Simulation summary

NiCrO(PO4) in C2/c by r2SCAN+U (remark: the magnetic order is undecided) => total magnetic moment per atom 0.12 μB per atom
thallium indium sulfide in I4/mcm by HSEsol => ΔH_f -0.60 eV per atom
LiNi3H5 in Cmcm by DFT (r2SCAN) => total magnetic moment per atom 0.00 μB per atom
NaLiHg2Cl6 in Pmc21 by hybrid DFT (HSE06) => calculated electronic band gap 3.89 eV
NaOsO3 in Pnna by DFT (r2SCAN) => density ρ 7.29 g cm⁻³, decomposition energy (negative if stable) 19 meV per atom, cohesive energy per atom 4.97 eV per atom
VNi4Si in Pmn21 by DFT (r2SCAN) => largest site-resolved magnetic moment 0.44 μB, net magnetization 0.15 T, magnitude of the spin polarisation of the Fermi-level density of states 27 %, lowest energy among non-FM spin configurations, referenced to FM 5.4 meV per magnetic atom
Lu4BiO4Br in Imma by hybrid DFT (HSE06) => calculated electronic band gap 1.68 eV
CaZn(CO3)2 in R32, no spin by DFT (r2SCAN) => density ρ 3.43 g cm⁻³, cohesive energy per atom 5.55 eV per atom; vs experiment: CaZn(CO3)2 (minrecordite, R-3): density 3.45 g/cm³
Te4O11F2 in C2221 by DFT (r2SCAN) => elastic shear modulus 96 GPa, Young modulus 233 GPa
KIF6 in Fm-3m by DFT (PBE) => ΔH_f -1.95 eV per atom
Al2TeO6 in R3 by DFT (r2SCAN) => atomic volume 10.2 Å³/atom
Y2FeIr3 in R-3m by DFT (r2SCAN) => density ρ 12.81 g cm⁻³, decomposition energy (negative if stable) -24 meV per atom, cohesive energy per atom 6.49 eV per atom, DOS at the Fermi level 0.49 per eV per atom
strontium phosphinate in C2/c by r2SCAN+rVV10 => atomic volume 12.0 Å³/atom; vs experiment: volume 12.49 Å³/atom (293 K, diffraction)
ErS2 in P21/c by DFT (PBEsol) => density ρ 6.83 g cm⁻³
ilmenite cadmium metastannate in R-3 by r2SCANh => total magnetic moment per atom 0.00 μB per atom
Bi2Ge2Te5 in P3m1 by r2SCAN+rVV10 => calculated electronic band gap 0.34 eV